Simulation summary

MEAM (force field) gives NiFe2 (C2/m) (remark: doubtful: it relaxed to a cell whose proportions differ from the given one's by over 8%) a bulk modulus B of 173 GPa. Experiment gives NiFe2 (alloy, Fm-3m) a bulk modulus of 101.6 GPa (298 K, adiabatic). GGA-PBE gives Sb (Pm-3m) a bulk modulus B of 56 GPa. Measurements on Sb (R-3m) find a bulk modulus of 42 GPa (298 K). SevenNet-0 (machine-learned potential) predicts that Sr2ZrMnO6 (P4/mmm) (remark: not the ground state) has a bulk modulus B of 138 GPa. GGA-PBEsol gives fluorite TiO₂ a bulk modulus B of 268 GPa. In the lab, TiO2 (rutile, P42/mnm) shows a bulk modulus of 210 GPa. MACE-MPA-0 (machine-learned potential) predicts that Fe₂PtPd (P4/mmm) has a bulk modulus B of 180 GPa. PBE+D3(BJ) predicts that GaB3P4 (P-43m) has a bulk modulus B of 139 GPa. GGA-PBE predicts that Mg₃Al (Pm3̄m) has a bulk modulus B of 46 GPa. MACE-MPA-0 (machine-learned potential) gives Ni₃Si (Pm3̄m) a bulk modulus B of 210 GPa.